With rVV10, we obtain for trigonal TiWSeTe₃ [P3m1] a V/N of 26.0 Å3/atom.
With PBEsol+D3(BJ), we obtain for BaSe3 [Cmcm] a V/N of 30.0 Å3/atom. Measurements on BaSe3 (P-421m) find a volume of 28.15 Å³/atom (diffraction).
With r2SCAN meta-GGA, we obtain for triclinic SnPbGe₂Si₈ [P1] (+1.2% (010) biaxial strain) a V/N of 23.3 Å3/atom.
Calculations on rhombohedral KNbO₃ (+3% strain applied along the [112̄0] axis) with BLYP yield a V/N of 14.2 Å3/atom. Measurements on unstrained KNbO3 (P4mm) find a volume of 12.98 Å³/atom (diffraction).
Calculations on tetragonal KRbMg₂P₂ [P4mm] with r2SCAN meta-GGA yield a V/N of 25.9 Å3/atom.
Calculations on rhombohedral In₅NP₄ [R3m] (-1.5% strain applied along the [0001] axis) with GFN1-xTB (tight binding) yield a V/N of 24.7 Å3/atom.
With Hartree-Fock, we obtain for tetragonal CuAlCl₄ [I4̄] a V/N of 35.2 Å3/atom. Measurements on CuAlCl4 (Pna21) find a volume of 25.06 Å³/atom (293 K, diffraction).
With DFT (PBEsol), we obtain for hexagonal La₂Ni₂I [P6̄m2] a V/N of 24.9 Å3/atom.
With OFR2, we obtain for beta-Ge₃N₄ [P6₃/m] (external pressure of 15 GPa) a V/N of 11.6 Å3/atom.
Calculations on triclinic Na₂BeGeSe₃S [P1] with DFT (PBEsol) (remark: doubtful: two programs disagree under PBEsol) yield a V/N of 22.8 Å3/atom.
Calculations on rhombohedral GeAs₂STe₃ [R3m] with rVV10 yield a V/N of 27.6 Å3/atom.
With TM, we obtain for hexagonal GdIr₃Pt₂ [P6/mmm] a V/N of 17.3 Å3/atom.